Calculated properties

Task: estimate the HSE06 result for a sheet of CdF2 (+3% biaxial strain in its plane).
Answer: ionization potential 10.07 eV

Q: What does PET-OMat-S (machine-learned potential) give for NbCuCs2Se4 (space group Fddd, #70) (under uniaxial strain of +1.5% in the [001] direction)?
A: The volume is 35.8 Å³ per atom.
In experiments on unstrained NbCuCs2Se4 (Fddd), the volume is 33.39 Å³/atom (293 K, diffraction).

Q: What does PBEsol give for GaPt8Sc2Sb (space group R3m, #160)?
A: The calculated band gap is 0.00 eV.

Q: What does PBEsol give for a sheet of Sn3Se5Te (on the lattice of Mo3Se5Te) (remark: doubtful)?
A: The work function is 5.31 eV.

Q: What does HSE06@PBE give for Sn3HfO8 (space group Pmm2, #25)?
A: The calculated smallest direct gap is 2.970 eV.

Task: estimate the r²SCAN+D3(BJ) result for ReMoS4 (space group Cm, #8).
Answer: volume 17.7 Å³ per atom

Q: What does PBE+U give for Co4Mn3CaO12 (space group Im-3, #204)?
A: The largest spin moment on one atom is 3.950 μB.

Task: estimate the rigid-ion Morse (force field) result for Mg2SiO4 (space group P-3m1, #164) (input structure in space group C2/m).
Answer: energy relative to the Pnma structure 182.2 meV/atom

Task: estimate the PET-OMAD-S+D3(BJ) (machine-learned potential) result for ZnSiN2 (space group R3m, #160) (pressure: 9 GPa).
Answer: volume 9.8 Å³ per atom

Task: estimate the PBE result for β-Ge3N4 (under uniaxial strain of +1% in the [0001] direction).
Answer: energy relative to the unstrained cell 1.324 meV/atom and uniaxial stress, positive in tension 3.454 GPa

Q: What does r2SCAN give for RbNiCl3 (space group P63/mmc) (-1% uniaxial strain along [0001])?
A: The largest spin moment on one atom is 1.571 μB, the energy relative to the unstrained cell is 0.608 meV/atom and the uniaxial stress, positive in tension is -0.606 GPa.
As measured, unstrained RbNiCl3 (P63/mmc) has an ordered moment of 1.3 μB (for Ni, at a low temperature, by neutron scattering).

Q: What does PBE give for SnTiS2Se2 (space group Cm, #8) (uniaxial [100] strain of -3.6%, laterally clamped)?
A: The mean distance to the nearest neighbour is 2.478 Å, the shortest distance from S to its first shell of neighbours is 2.325 Å and the longest distance from S to its first shell of neighbours is 2.677 Å.

Q: What does PBE give for CuAu-ordered GaAlN2 (space group P-4m2)?
A: The volume is 11.3 Å³ per atom.

Task: estimate the LDA result for ordered Sr0.5Ca0.5MnBi2 (space group P4mm, #99) (remark: not the ground state; doubtful).
Answer: density of states within about 0.2 eV of the Fermi level 0.675 states/eV per atom

Q: What does PBE+D3(BJ) give for SnSTe (space group P-6m2, #187)?
A: The energy of formation is -0.10 eV per atom.

Task: estimate the PBE0@PBE result for zinc-blende MgTe (pressure: 3 GPa).
Answer: calculated smallest direct gap 4.114 eV
When MgTe (F-43m) at ambient pressure is measured, the band gap is 3.6 eV.

Task: estimate the LDA result for an ultrathin sheet of Sn2ZnO3.
Answer: ionization potential 5.16 eV

Q: What does HSE06@PBE give for cubic ZrBaO3 (space group Pm-3m, #221) (uniaxial [111] strain of +2.4%, laterally clamped)?
A: The calculated band gap is 4.90 eV.
In experiments on unstrained ZrBaO3 (Pm-3m), the band gap is 4.93 eV (powder, diffuse reflectance).

Task: estimate the SevenNet-0 (machine-learned potential) result for TaYO4 (space group Cmmm, #65) (remark: without LO-TO splitting).
Answer: top optical phonon 771 cm⁻¹
Measurements on TaYO4 (C2/c) find a highest zone-centre phonon of 825 cm⁻¹ (powder, Raman at room temperature).

Task: estimate the r2SCAN result for HfSi4C5 (space group P3m1, #156).
Answer: volume 11.4 Å³ per atom

Task: estimate the PET-OMat-S (machine-learned potential) result for ZrHf5CN5 (space group Cm, #8) (under uniaxial strain of -1.6% in the [001] direction).
Answer: energy relative to the unstrained cell 3.274 meV/atom and uniaxial stress, positive in tension -5.540 GPa

Q: What does PET-OMat-S (machine-learned potential) give for Sn2GeC (space group P-4m2) (at 4 GPa)?
A: The volume is 21.5 Å³ per atom.

Task: estimate the r2SCAN result for Ag (space group Fm-3m).
Answer: bulk modulus 105 GPa
Experimentally, it has a bulk modulus of 104 GPa (fcc).

Task: estimate the PBE+U result for Fe6Cd4O13 (space group Fmm2, #42).
Answer: lattice constant a 12.82 Å, lattice constant b 12.85 Å and lattice constant c 9.049 Å

Q: What does r²SCAN+rVV10 give for GeSn2S3Se3 (space group Cm)?
A: The energy of formation is -0.39 eV per atom.

Task: estimate the r2SCAN result for an ultrathin sheet of Na2H6SnS6.
Answer: ionization potential 5.92 eV

Q: What does PBE+SOC give for D022 TaAl3 (space group I4/mmm) (at 4 GPa)?
A: The density of states within about 0.2 eV of the Fermi level is 0.141 states/eV per atom.

Q: What does PBEsol give for VWN2 (space group P4/mmm, #123) (remark: doubtful; without LO-TO splitting)?
A: The top optical phonon is 498 cm⁻¹.

Task: estimate the PBEsol result for SrVBi2 (space group I4/mmm).
Answer: lattice constant a 4.546 Å, lattice constant c 22.42 Å, density 7.979 g/cm³, mean distance to the nearest neighbour 3.076 Å, shortest distance from Bi to its first shell of neighbours 2.810 Å and longest distance from Bi to its first shell of neighbours 3.487 Å

Task: estimate the GLLB-SC result for ordered Ge0.5Si0.5O2 (space group P21, #4).
Answer: calculated smallest direct gap 7.342 eV

Task: estimate the SCAN result for Al2W (space group I41/amd, #141) (pressure: 4 GPa).
Answer: calculated band gap 0.00 eV

Q: What does PBE give for BaCuF3 (space group Pm-3m, #221)?
A: The density is 5.460 g/cm³, the mean distance to the nearest neighbour is 2.317 Å, the lattice constant a is 4.280 Å and the mean distance from the Cu site to its 6 nearest neighbours is 2.140 Å.